Computed values

With PET-OMAD-S (machine-learned potential), we obtain for rock salt ZnTe a volume per atom of 23 Å³/atom. In experiments on ZnTe (F-43m), the volume is 28.22 Å³/atom (diffraction).

With GGA-PBEsol, we obtain for orthorhombic HfO2 (hafnium oxide) (Pbcn) a volume per atom of 12 Å³/atom. Measurements on HfO2 (P21/c) find a volume of 11.53 Å³/atom (diffraction).

With HSE, we obtain for tetragonal CaPbMo2O8 (calcium lead molybdenum oxide) (I-4) a strong optical absorption onset E_onset at 10 μm⁻¹ of 4.149 eV, an optical reflectance for 589 nm light of 14.60 %, a refractive index n (λ = 589 nm) of 2.236, a k at 589 nm of 0.000, a refractive index n (λ = 193 nm) of 2.195 and a k at 193 nm of 1.043.

With r²SCAN, we obtain for monoclinic HfTiSiGe (P21/m) (+2.4% biaxial strain in the (001) plane) an a-axis length of 5.304 Å, a b of 3.783 Å, a c-axis lattice parameter of 7.234 Å, a calculated density of 8.041 g cm⁻³, a mean nearest-neighbour (NN) spacing of 2.602 Å and a shortest bond length from Si to its first coordination sphere of 2.442 Å.

Calculations on tetragonal Mo4IrCoSi2 (molybdenum iridium cobalt silicide) (P-4m2) with GGA-PBEsol yield a ΔH_f of -0.1 eV atom⁻¹.

With r²SCAN, we obtain for monoclinic Y2PdPb intermetallic (P21/m) a volume per atom of 26 Å³/atom.

Calculations on monoclinic Hf2ReS3Se3 (Cm) (+1% biaxial strain in the (001) plane) with r2SCAN+D3(BJ) yield a volume per atom of 22 Å³/atom.

Calculations on KCNO (Pbcm) with GGA-PBEsol yield a ΔH_f of -1.0 eV atom⁻¹.

With r²SCAN, we obtain for tetragonal Eu4GeSTe4 (I4mm) a volume per atom of 32 Å³/atom.

With GGA-PBEsol, we obtain for tetragonal LuGa2Al2 intermetallic (I4/mmm) (+1% biaxial strain in the (001) plane) a volume per atom of 18 Å³/atom.

Calculations on monoclinic Rb3LiAg2Bi2 intermetallic (Pm) with GGA-PBEsol yield a volume per atom of 35 Å³/atom.

Calculations on In2Al5Sb6As (R3m) (-3% biaxial strain in the (0001) plane) with HSE yield a volume per atom of 29 Å³/atom.

Calculations on monoclinic ScOF with r²SCAN yield a calculated lowest direct bandgap of 5.153 eV.

Calculations on trigonal VW3Se5Te3 (P3m1) with rVV10 yield an average DOS within approximately ±0.4 eV of the Fermi level of 0.554 states/eV per atom, a spin polarization near the Fermi level of 8.26 % and a highest spin magnetic moment among all atomic sites of 0.880 μB.

Calculations on delafossite CuScO2 (R-3m) with SevenNet-l3i5+D3(BJ) (machine-learned potential) yield a ΔH_f of -2.4 eV atom⁻¹.

With CHGNet 0.3.0 (machine-learned potential), we obtain for WTiO4 (Pnna) a bulk modulus B_0 of 175 GPa.